Computed values

BiSbSeTe2, two-dimensional crystal by DFT-LDA -> theoretical VBM–CBM gap 0.90 eV
AlGa3N4 [Cm, monoclinic], +3% (100) biaxial strain by HSE06@PBE -> theoretical VBM–CBM gap 3.00 eV [measured: Al0.25Ga0.75N (alloy): optical gap = 4.2 eV (film, nanostructure, 10 K, approximate absorption edge, waveguide layer in GaN quantum dot heterostructure, photoluminescence excitation)]
InPS4 [I-4, tetragonal], +1.5% biaxial strain parallel to (100), zero out-of-plane strain by HSE06@PBE -> theoretical VBM–CBM gap 3.41 eV [measured: unstrained InPS4 (I-4): band gap = 3.44 eV]
LaYGa2O6 [P4/mmm] by GW (G0W0@PBEsol) -> theoretical VBM–CBM gap 4.44 eV